HSE06 run on KCuZrSe3 (Cmcm) finished: theoretical least direct gap = 1.03 eV, density = 4.84 g/cm³ [measured: band gap 0.9 eV (powder, diffuse reflectance)]
r²SCAN+rVV10 run on Cs2LiAlI6 (Fm-3m) finished: net moment = 0.00 μB per atom
r2SCAN run on RuCsSe2 (C2/c, No. 15) finished: theoretical band gap = 0.32 eV
r²SCAN+U run on MnNi2LiO4 (P2/c, No. 13) finished: density = 5.60 g/cm³, energy above competing phases = 57 meV/atom
r²SCAN+rVV10 run on RbCsSe (P4/nmm, No. 129) finished: shear modulus = 6 GPa, Young's modulus = 15 GPa
r²SCAN+U run on WCoHgMgO6 (P1, No. 1) (remark: the magnetic order is undecided) finished: net moment = 0.20 μB per atom
r2SCAN run on NbYN2 (P63/mmc, No. 194) finished: volume = 12.2 Å³ per atom
HSE06 run on TiBAsO6 (P2, No. 3) finished: volume = 12.8 Å³ per atom
PBE run on FeBaO2F (P4/mmm, No. 123) finished: net moment = 0.00 μB per atom
r²SCAN+rVV10 with independent particles and HSE06's gap, where absorption reaches 1 per μm run on Sn2La4BrCl3 (P3m1, No. 156), gap: HSE06, wavelength: 589, thickness: 500 (remark: by direct transitions alone, 0.41 eV above the indirect gap) finished: photon energy at which absorption reaches 1 per μm = 0.86 eV
r2SCAN run on AlNbZrC (P-3m1, No. 164) finished: density = 5.82 g/cm³, energy above competing phases = 72 meV/atom, cohesive energy = 6.48 eV/atom, states at Fermi level = 0.34 per eV per atom
r2SCAN run on Li3ScIrO6 (C2) finished: energy of formation = -2.02 eV per atom
r2SCAN run on PdYH3 (P-6m2, No. 187) finished: net moment = 0.00 μB per atom
r2SCAN run on GdPd5Ag2 (Immm) finished: density = 11.22 g/cm³, energy above competing phases = 58 meV/atom, cohesive energy = 4.19 eV/atom, states at Fermi level = 0.32 per eV per atom
PBE run on Al2Sc2LiSi2 (C2/m, No. 12) finished: volume = 17.4 Å³ per atom
r²SCAN+rVV10 run on VN3S2Cl2 (P-1, No. 2) finished: net moment = 0.00 μB per atom